BaZrTe3 (space group Pnma), (100) surface by DFT (r2SCAN) (remark: perhaps lowered by a distortion) => surface energy 0.40 J m-2
hexagonal CuKTe (space group P6₃/mmc) by hybrid DFT (HSE06) => net magnetization 0.00 Bohr magnetons per atom
tetragonal Ir₂MgSc (space group P4/mmm) by DFT (r2SCAN) (remark: −0.87 eV and −0.63 eV on other faces) => r2SCAN-calculated adsorption energy E_ads for H₂O -0.88 eV
trigonal MoSc₂O₆ (space group P321) by r2SCAN+rVV10 => me* 1.98 mₑ
Th2S3-type Ti₂O₃ (space group Pnma) by DFT (r2SCAN) => compression modulus 259 GPa; vs expt.: bulk modulus = 296 GPa (powder, synchrotron X-ray diffraction in a diamond anvil cell)
hexagonal Hf₃Te₄ (space group P6₃/m) by r2SCAN+rVV10 => density 8.63 g/cc, decomposition energy ΔEd (compound minus competing phases) 15 meV per atom, cohesive energy of the solid 5.17 eV/atom, total density of states (TDOS) at EF 0.33 per eV per atom
monoclinic ordered Hf₁.₅Zr₀.₅N (space group Pm), slab: large by RPBE => ΔE_H (RPBE) -1.13 eV
gamma-TiAl (space group P4/mmm) by DFT-PBEsol => compression modulus 121 GPa; vs expt.: TiAl (γ, P4/mmm): bulk modulus = 110 GPa (298 K)
orthorhombic ZnCa₂O₃ (space group Cmc2₁) by DFT (r2SCAN) => atomic volume 14.7 Å3/atom
LiZnN (space group F-43m) by hybrid DFT (HSE06) => calculated smallest direct gap 1.89 eV, density 4.97 g/cc, decomposition energy ΔEd (compound minus competing phases) -73 meV per atom; vs expt.: band gap = 1.98 eV (photoacoustic spectroscopy), density = 4.61 g/cm³ (antifluorite type)
rhombohedral MoSr₃O₆ (space group R3̄) by r2SCAN+rVV10 => atomic volume 15.8 Å3/atom
orthorhombic Sn₄Ac₂Sr₃ (space group Pnma), spin polarisation off by r2SCAN+rVV10 => calculated smallest direct gap 0.48 eV